Crystal; Space group; Case; Functional; Remark; Result; experimental value
Sn4S7Se; P3m1; neutral S vacancy (site 3 of 7), 36-atom cell; r2SCAN+D3(BJ); -; "mean outward relaxation of the nearest neighbours around the defect 0.067 Å; maximum host-atom displacement Δr_max 0.622 Å"; -
Mo₄Ti(110); I4/m; 10.0 Å thin film; DFT (LDA); -; D(E) averaged from about 0.2 eV below to about 0.2 eV above E_F 0.953 states/eV per atom; -
SnO2; P3221; -; HSE06@PBE; -; calculated E_g (direct) 3.482 eV; SnO2 (P42/mnm): band gap 3.6 eV (n-type)
Al₂Zr₅C₃; R3̄m; point defect Sn(Al), Sn doping level: 25%; DFT-PBEsol; -; D(E) averaged from about 0.4 eV below to about 0.4 eV above E_F 0.325 states/eV per atom; -
SnSi₃(112̄0); R3m; 12.2 Å layer with hydrogen surface passivation; HSEsol; -; ionisation energy 4.87 eV; -
GeSi₂(112̄0); P3m1; 7.8 Å layer with hydrogen surface passivation; DFT (LDA); -; E_vac − E_CBM 3.60 eV; -
Ga₆In₆P₉SbAs₂; Pm; -; PBE+D3(BJ); doubtful: it includes the strain energy of another functional's geometry; energy relative to the composition-weighted average of In₂Ga₂P₃As and In₂Ga₂P₃Sb in their Pmm2 forms 2.230 meV atom⁻¹; -
Zn₂HgCdS₄; P3m1; -; Stillinger-Weber (force field); -; volume 22.2 Å^3/atom; -
BN; Fmm2; two-dimensional structure, 1L; HSE06@PBE; -; calculated bandgap energy 5.65 eV; BN (hexagonal, trilayer, P63/mmc): band gap 6.2 eV (few layers, doped, 3 layers, 4.7 K, scanning tunnelling spectroscopy)
In4AlGaP3As3; Cm; -; PET-OMat-S+D3(BJ) (machine-learned potential); -; formation energy from the elements -0.23 eV atom⁻¹; -
SrRbCO₃F(112̄0); P6̄m2; 5.3 Å thin film; DFT-r2SCAN; -; E_vac − E_CBM 1.18 eV; -
NbTaAsP; Imm2; point defect Si(As), 1 out of 9; PET-OMAD-S (machine-learned potential); -; energy of substitution 0.53 eV; -
RbCsSe₃; Cmc2₁; -; MACE-MPA-0 (machine-learned potential); -; "Voigt–Reuss–Hill shear modulus 4.33 GPa; VRH Young's modulus 11.43 GPa; highest Gamma-point phonon wavenumber of the calculated cell 232.3 cm⁻¹; energy relative to the composition-weighted average of Rb₂Se₃ and Cs₂Se₃ in their Cmc21 forms 7.183 meV atom⁻¹; Poisson's ratio (Hill) 0.321; longitudinal sound speed in the polycrystalline material 2.059 km/s"; -
PbFI; -; Au substituting for Pb in a sheet, under +1.5% of biaxial strain in its plane, 1 in 8; DFT (LDA); doubtful; "net μ_spin per cell 0.066 μB; maximum site-projected spin moment 0.016 μB"; -
AlBiSc₂O₆; R3̄; -; DFT-PBE; -; "mean electronic dielectric constant ε_∞ 4.946; polarization-averaged long-wavelength refractive index 2.224; birefringence (n_e − n_o) -0.371"; -
K₃CsCl₄; Pm3̄m; point defect K(Cs)⁰, relative to the pure elements, supercell of 32 atoms; DFT-PBEsol; doubtful: it includes the strain energy of another functional's geometry; E_f -0.06 eV; -